{"formula": "BaNb2O6", "sg": "Pbam, No. 55", "xc": "HISS", "computed maximum bandgap in the neighbourhood of the Fermi energy [eV]": 4.882, "computed E_gap (HOMO-LUMO) [eV]": 4.882, "expt.": "BaNb2O6 (C2221): band gap = 3.77 eV (powder, diffuse reflectance)"}
{"formula": "Ca4O3F2", "sg": "C2/m, No. 12", "case": "Cl incorporated on the O sublattice (Cl_{O}) (6-fold site), 1/9 substitution", "xc": "PBEsol", "computed E_gap (HOMO-LUMO) [eV]": 0.000}